First-principles data

Within GGA-PBEsol, CoGeNiSi (No. 4) (+3% equibiaxial strain in (010)) is found to have a density of states within about 0.2 eV of the Fermi level of 0.477 states/eV per atom, an energy relative to the unstrained cell of 17.34 meV/atom and a mean in-plane stress, positive in tension of 7.670 GPa. A free-standing 2D crystal of Mo2SeTe3 (biaxially strained in plane by +1.5%) was studied in rSCAN (remark: doubtful), where its work function equals 4.67 eV. Within PBE+D3(BJ), S3SeSn2 (No. 11) (-1.5% equibiaxial strain in (001)) is found to have a volume of 22.9 Å³/atom. Within GGA-PBEsol, N6Nb5Ta (No. 187) is found to have a formation energy of -1.38 eV/atom. GeSi (No. 53) (+3% shear deformation between [100] and [010]) was studied in B3PW91 (remark: doubtful: the k-points may have missed a band edge, or a crossing of bands), where its calculated band gap equals 1.40 eV. Measurements on Si0.5Ge0.5 (alloy, amorphous) find an optical gap of 1.45 eV (film, hydrogenated a-Si,Ge:H, about 50 at.% Ge, glow discharge, Tauc plot). Al5P3As2 (I-4m2) was studied in HSE, where its calculated band gap equals 2.17 eV. CoNiSi6V (No. 107) was studied in revTPSS, where its density of states within about 0.2 eV of the Fermi level equals 0.314 states/eV per atom. Within GFN1-xTB (tight binding), 3R-WS2 (R3m) (-3% biaxial strain in the (0001) plane) is found to have a calculated band gap of 1.81 eV. As measured, unstrained WS2 (3R, R3m) has an optical gap of 2.07 eV. Within LDA, a free-standing 2D crystal of HfO2 is found to have a mean electron effective mass of 1.47 m_e. Within GGA-PBEsol, NbRu2Ta (No. 123) is found to have a volume of 15.6 Å³/atom. A free-standing 2D crystal of MoS2 (+1.5% in-plane uniaxial strain perpendicular to the shortest lattice vector) was studied in GGA-PBE (remark: without LO-TO splitting), where its highest zone-center phonon frequency equals 456 cm-1. GePd4Si (No. 174) was studied in LAK (remark: doubtful: it includes the strain energy of another functional's geometry), where its formation energy equals -0.47 eV/atom. Within rev-vdW-DF2, PtS2Se8Sn4 (No. 156) is found to have a calculated band gap of 0.00 eV. gamma-TiCu (P4/nmm) (at 1.5 GPa) was studied in EAM (force field), where its volume equals 14.6 Å³/atom. When TiCu (P4/nmm) at ambient pressure is measured, the volume is 14.22 Å³/atom (diffraction). Within r2SCAN+D4, Br2Te (No. 136) (external pressure of 2 GPa) is found to have a volume of 36.6 Å³/atom. HfN3Nb2 (No. 10) was studied in GGA-PBEsol, where its density of states within about 0.4 eV of the Fermi level equals 0.407 states/eV per atom. AgLi2Sn (No. 216) was studied in PBEsol+D3(BJ), where its volume equals 16.0 Å³/atom. As measured, it has a volume of 17.58 Å³/atom (diffraction). Within revPBE, CuNi3 (No. 139) (external pressure of 6 GPa) is found to have a density of states within about 0.2 eV of the Fermi level of 1.180 states/eV per atom, a mean Fermi velocity of 2.236 10⁵ m/s, a spin polarisation near the Fermi level of -68.11 % and a largest spin moment on one atom of 0.564 μB. Within GGA-PBEsol, HfO10Zr4 (No. 71) is found to have a volume of 10.8 Å³/atom. Ti3SeS2 (P-6m2) (+1% uniaxial strain along [0001]) was studied in GGA-PBE, where its volume equals 15.7 Å³/atom. Within rSCAN, a sheet of MoSe2 is found to have an ionization energy of 5.62 eV. CdHgZnS3 (P3m1) was studied in HSE06@PBE, where its calculated smallest direct gap equals 1.512 eV. Within LDA, Ge3Se3SnTe (No. 6) is found to have a hole mass (harmonic mean over directions) of 0.325 m_e. Within LDA, CaO9Sr2Ti3 (No. 65) is found to have a volume of 11.4 Å³/atom.